{"formula": "hexagonal ZrTi₂", "sg": "P6̄m2", "case": "(112̄0) surface, 4.7 Å thick film", "xc": "DFT (r2SCAN)", "theoretical band gap [eV]": 0.00}
{"formula": "tetragonal TaNbC₂", "sg": "P4/mmm", "case": "(110) surface, 4.5 Å thick film", "xc": "DFT-PBEsol", "theoretical band gap [eV]": 0.00}
{"formula": "rhombohedral ZrGe₂Si₃N₈", "sg": "R3̄m", "xc": "revPBE", "theoretical band gap [eV]": 0.71}
{"formula": "CdMnTe2", "sg": "R3m", "case": "(11-20) surface, 4.6 Å film", "xc": "DFT-PBE", "remark": "not the ground state", "theoretical band gap [eV]": 0.67, "experiment": "bulk CdMnTe2 (alloy, F-43m): band gap 2.1 eV (293 K, optical absorption edge)"}
{"formula": "monoclinic Ga₈Se₅S₃", "sg": "Cm", "case": "two-dimensional crystal, layer number N = 1", "xc": "HSE06@PBE", "theoretical band gap [eV]": 3.00}
{"formula": "theta-Al2O3", "sg": "C2/m", "xc": "WC", "theoretical band gap [eV]": 4.30, "experiment": "band gap 7.4 eV (θ)"}
{"formula": "orthorhombic AlZrNi₂In", "sg": "Cmmm", "xc": "DFT (LDA)", "theoretical band gap [eV]": 0.00}
{"formula": "rock-salt SrS", "sg": "Fm-3m", "xc": "HSEsol", "theoretical band gap [eV]": 3.21, "experiment": "band gap 4.1 eV"}
{"formula": "trigonal Ge₂Al₂S₅", "sg": "P3̄m1", "xc": "DFT-PBEsol", "theoretical band gap [eV]": 0.00}
{"formula": "orthorhombic Hf₂TiCN₂", "sg": "Imm2", "case": "(010) surface, 6.8 Å thick film", "xc": "PBE+rVV10L", "theoretical band gap [eV]": 0.00}
{"formula": "NaCl-type lithium hydride", "xc": "HSE06@PBE", "theoretical band gap [eV]": 4.02}
{"formula": "tetragonal TlInSe2", "sg": "I4/mcm", "case": "(101) surface, 10.4 Å film", "xc": "HSE06@PBE", "theoretical band gap [eV]": 1.84, "experiment": "bulk TlInSe2 (I4/mcm): band gap 1.12 eV (thermal gap from electrical transport)"}